First-principles data

- SiC (P-4m2), +1% biaxial strain in the (001) plane: LDA V/N 10.6 Å³/atom; vs experiment: unstrained SiC (R3m): volume 10.33 Å³/atom (diffraction)
- MgAsP (Pna21, orthorhombic): HSE06 V/N 25.0 Å³/atom
- La2Ni3ZnSb4 (P-4m2, tetragonal): MACE-MPA-0 (machine-learned potential) V/N 21.2 Å³/atom
- Na4MgSi2Se6 (C2): HSE06 V/N 23.6 Å³/atom
- CClN (Pmmn, orthorhombic), external pressure of 1.5 GPa: PBEsol+D3(BJ) V/N 16.6 Å³/atom; vs experiment: CClN (Pmmn) at ambient pressure: volume 21.63 Å³/atom (diffraction)
- Ag2TeI6 (R-3): PET-MAD-S 1.6+D3(BJ) (machine-learned potential) V/N 35.3 Å³/atom
- cubic perovskite KMnCl3, -1% (111) biaxial strain: r2SCAN V/N 24.7 Å³/atom
- Na2AgBi3ZrS8 (C2/m, monoclinic): HSE06 V/N 24.3 Å³/atom
- Zr2IrNi3Si4 (P-4m2, tetragonal), +0.5% (001) biaxial strain: PET-OMat-S (machine-learned potential) V/N 14.2 Å³/atom
- ordered Cs0.5K0.5HCl2 (I422, tetragonal): PBEsol V/N 26.7 Å³/atom
- ZnPb4Se4Te (I4mm): GFN1-xTB (tight binding) V/N 26.4 Å³/atom
- Mn6GaGe (P4/mmm, tetragonal), -1% (100) biaxial strain: HSE06 (remark: doubtful) V/N 16.1 Å³/atom
- W5Mo4 (I4/mmm, tetragonal), +4.5% [110] uniaxial strain: EAM (force field) V/N 16.2 Å³/atom
- C10H6Se2 (P-1): HSE06+D3 V/N 12.2 Å³/atom; vs experiment: volume 12.25 Å³/atom (298 K, diffraction)
- L12 PdCu3 (Pm-3m, cubic), -2% [111] uniaxial strain: HSE06 V/N 12.7 Å³/atom; vs experiment: unstrained PdCu3 (Pm-3m): volume 12.56 Å³/atom (diffraction)
- Ga3Al2AsNP3 (C2221), +1.5% biaxial strain in the (001) plane: GFN1-xTB (tight binding) V/N 20.2 Å³/atom
- SnH3Cl (Cmc21, orthorhombic), external pressure of 1 GPa: r²SCAN+D3(BJ) V/N 16.3 Å³/atom
- CoPt2Ni (P4/mmm): PBEsol V/N 12.9 Å³/atom
- Mn5FePt2Ni8 (P-1), -1% biaxial strain in the (001) plane: PBEsol V/N 11.6 Å³/atom
- SrCu2O3 (Pmmn, orthorhombic), -3% [001] uniaxial strain: BLYP V/N 14.1 Å³/atom
- CF4 (C2/c, monoclinic): HSE06+D3(BJ) V/N 14.7 Å³/atom; vs experiment: volume 13.28 Å³/atom (diffraction)
- SiBr4 (C2/c, monoclinic), external pressure of 8 GPa: r²SCAN+D3(BJ) V/N 24.0 Å³/atom; vs experiment: SiBr4 (P21/c) at ambient pressure: volume 33.91 Å³/atom (147 K, diffraction)
- LaAg2AlPb (I41/amd): PET-MAD-S 1.6 (machine-learned potential) V/N 23.3 Å³/atom
- SrHfO3 (P63mc, hexagonal), external pressure of 15 GPa: r2SCAN V/N 13.6 Å³/atom